First-principles data

According to WC, barium carbonate in R3m, #160 (+0.5% biaxial strain parallel to (0001)) has a volume of 14.7 Å³ per atom. In experiments on unstrained BaCO3 (Pnma), the volume is 15.19 Å³/atom (diffraction).

According to MS-B86bl, SrSbAs in Cmcm, #63 (constrained to the SrBiAs lattice) (remark: doubtful) has a mean density of states in a window of roughly ±0.2 eV centred on EF of 0.317 states/eV per atom.

According to SevenNet-l3i5 (machine-learned potential), D03 Fe₃Ga (under +2.25% shear between [001] and [110]) has an E_strained − E_unstrained of 1.630 meV atom⁻¹ and a shear stress τ of 1.962 GPa.

At the PBEsol level, AuZn5 in P-62m (-0.5% biaxial strain in the (0001) plane) shows a lowest optical-branch frequency at the BZ center (negative for an imaginary mode) of 85.18 cm⁻¹.

According to LDA, Mg3BN3 in P4/mmm has a S-wave velocity of the polycrystalline material of 4.285 km/s and an elastic Debye temperature θD of 656.3 K.

At the HSE06 level, Ba2Y2LiAg3 in I4mm (-1.5% uniaxial strain along [001]) (remark: without LO-TO splitting) shows a top zone-centre optical mode of 288 cm⁻¹.

According to HSE06, Pt₄Sn in I4/m, #87 has a mean density of states in a window of roughly ±0.2 eV centred on EF of 0.466 states/eV per atom.

At the PET-MAD-S 1.6 (machine-learned potential) level, BAlPSb in R3m, #160 shows a second-order elastic constant C44 of 45.34 GPa, a ν (Hill average) of 0.229, a HV (empirical estimate) of 8.483 GPa, an aggregate compressional wave velocity VP of 6.273 km/s, a S-wave velocity of the polycrystalline material of 3.719 km/s and an elastic Debye temperature θD of 455.8 K.

At the HSE06 level, Rb2AuCl in Cmcm (-1.2% uniaxial strain along [010]) (remark: without LO-TO splitting) shows a top zone-centre optical mode of 150 cm⁻¹.

At the SevenNet-0+D3(BJ) (machine-learned potential) level, BiSb₃STe₅ in Pm, #6 (-1.2% uniaxial strain parallel to [001]) shows a lowest optical-branch frequency at the BZ center (negative for an imaginary mode) of 34.00 cm⁻¹.

According to HSE06, ordered Cs₀.₂Rb₀.₄K₀.₄H in C2/m, #12 has a calculated minimum direct band gap of 3.831 eV.

At the HSE06 level, Ca₃SnS₄ in Pmmm, #47 (constrained to the Ca₃GeS₄ lattice) shows a calculated minimum direct band gap of 0.545 eV.